Mn2FeTaO6 (R3)
functional: Boltzmann equation in r2SCAN+U
remark: without scattering by spins
κ_lat anisotropy ratio (max/min) at room temperature from BTE calculations using r2SCAN with a Hubbard U correction: 1.01
lowest directional κL at room temperature (r2SCAN+U, phonon BTE): 5.50 W/m-K
average lattice thermal conductivity at room temperature (r2SCAN+U): 5.55 W/m-K

Ca2MoO4 (Pbca)
functional: Boltzmann equation in r2SCAN+U
remark: without scattering by spins
κ_lat anisotropy ratio (max/min) at room temperature from BTE calculations using r2SCAN with a Hubbard U correction: 1.23
lowest directional κL at room temperature (r2SCAN+U, phonon BTE): 5.11 W/m-K
average lattice thermal conductivity at room temperature (r2SCAN+U): 5.71 W/m-K

Dy2MnPdO6 (P21/c)
functional: Boltzmann equation in r2SCAN+U
remark: without scattering by spins
κ_lat anisotropy ratio (max/min) at room temperature from BTE calculations using r2SCAN with a Hubbard U correction: 1.34
lowest directional κL at room temperature (r2SCAN+U, phonon BTE): 3.87 W/m-K
Tr(κph)/3 at room temperature from the phonon Boltzmann equation at the r2SCAN+U level: 4.60 W/m-K

AgFeV2O7 (P-1)
functional: Boltzmann equation in r2SCAN+U
remark: without scattering by spins
κ_lat anisotropy ratio (max/min) at room temperature from BTE calculations using r2SCAN with a Hubbard U correction: 1.08
lowest directional κL at room temperature (r2SCAN+U, phonon BTE): 1.63 W/m-K
average lattice thermal conductivity at room temperature (r2SCAN+U): 1.70 W/m-K

MgV4O10 (P-1)
functional: Boltzmann equation in r2SCAN+U
remark: without scattering by spins
κ_lat anisotropy ratio (max/min) at room temperature from BTE calculations using r2SCAN with a Hubbard U correction: 1.52
lowest directional κL at room temperature (r2SCAN+U, phonon BTE): 6.98 W/m-K
average lattice thermal conductivity at room temperature (r2SCAN+U): 9.01 W/m-K

Ba3CoTa2O9 (P-3m1)
functional: Boltzmann equation in r2SCAN+U
remark: without scattering by spins
κ_lat anisotropy ratio (max/min) at room temperature from BTE calculations using r2SCAN with a Hubbard U correction: 1.21
smallest eigenvalue of the κ_lat tensor (r2SCAN+U, T = 300 K): 4.86 W/m-K
Tr(κph)/3 at room temperature from the phonon Boltzmann equation at the r2SCAN+U level: 5.54 W/m-K

Ga2VO4 (Imma)
functional: Boltzmann equation in r2SCAN+U
remark: without scattering by electrons or spins
κ_lat anisotropy ratio (max/min) at room temperature from BTE calculations using r2SCAN with a Hubbard U correction: 1.12
lowest directional κL at room temperature (r2SCAN+U, phonon BTE): 22.84 W/m-K
Tr(κph)/3 at room temperature from the phonon Boltzmann equation at the r2SCAN+U level: 23.81 W/m-K
κl,avg at room temperature and grain size d = 50 nm from r²SCAN+U: 8.6 W/m-K

perovskite HoVO3
functional: Boltzmann equation in r2SCAN+U
remark: without scattering by spins
κ_lat anisotropy ratio (max/min) at room temperature from BTE calculations using r2SCAN with a Hubbard U correction: 1.16
lowest directional κL at room temperature (r2SCAN+U, phonon BTE): 6.19 W/m-K
average lattice thermal conductivity at room temperature (r2SCAN+U): 6.58 W/m-K

Cu6MoO8 (R-3)
functional: Boltzmann equation in r2SCAN+U
remark: without scattering by spins
κ_lat anisotropy ratio (max/min) at room temperature from BTE calculations using r2SCAN with a Hubbard U correction: 1.42
lowest directional κL at room temperature (r2SCAN+U, phonon BTE): 31.49 W/m-K
average lattice thermal conductivity at room temperature (r2SCAN+U): 35.9 W/m-K

Na3MoO4 (Pmn21)
functional: Boltzmann equation in r2SCAN+U
remark: without scattering by spins
κ_lat anisotropy ratio (max/min) at room temperature from BTE calculations using r2SCAN with a Hubbard U correction: 1.45
lowest directional κL at room temperature (r2SCAN+U, phonon BTE): 2.64 W/m-K
average lattice thermal conductivity at room temperature (r2SCAN+U): 3.37 W/m-K

Cd2Mn3O8 (C2/m)
functional: Boltzmann equation in r2SCAN+U
remark: without scattering by spins
κ_lat anisotropy ratio (max/min) at room temperature from BTE calculations using r2SCAN with a Hubbard U correction: 1.51
smallest eigenvalue of the κ_lat tensor (r2SCAN+U, T = 300 K): 8.29 W/m-K
Tr(κph)/3 at room temperature from the phonon Boltzmann equation at the r2SCAN+U level: 10.38 W/m-K

rhombohedral BiFeO3 (R3c)
functional: Boltzmann equation in r2SCAN+U
remark: without scattering by spins
κ_lat anisotropy ratio (max/min) at room temperature from BTE calculations using r2SCAN with a Hubbard U correction: 1.03
smallest eigenvalue of the κ_lat tensor (r2SCAN+U, T = 300 K): 3.76 W/m-K
Tr(κph)/3 at room temperature from the phonon Boltzmann equation at the r2SCAN+U level: 3.84 W/m-K
lab value: thermal conductivity 2.17 W/(m K) (295 K, optothermal Raman thermometry)